Calculated properties

compound  symmetry  functional  remark  result  observed
BaRu2O6  P-31m  hybrid DFT (HSE06)  -  theoretical smallest direct gap 2.30 eV; density 5.42 g cm⁻³  -
LiInI4  C2  DFT (PBE)  -  volume 69 A^3/atom  LiInI4 (P21/c): volume = 40.04 Å³/atom (diffraction)
K2CrO3  Cmc21  r²SCAN+U  the magnetic order is undecided  max. atomic moment 1.52 μ_B; μ0M 0.21 T; energy advantage of parallel spin alignment over the best alternative arrangement 0.1 meV per magnetic atom  -
Li3CuI4  P-43m  DD-r²SCANH with spin-orbit coupling  -  theoretical band gap 5.2 eV  -
NH4HPCl3  P-1  r²SCAN+D4  -  theoretical band gap 4.0 eV  -
CsAuO  Cmcm  DFT (r2SCAN)  -  theoretical band gap 1.8 eV  -
FeOsO4  C2/m  r²SCAN+U  -  theoretical band gap 0.0 eV  -
Cr2TaNbO8  Imm2  DFT (r2SCAN)  -  density 6.44 g cm⁻³; formation energy ΔEcp relative to the most competing phases 4 meV atom⁻¹; crystal binding energy relative to isolated atoms 6.44 eV/atom  -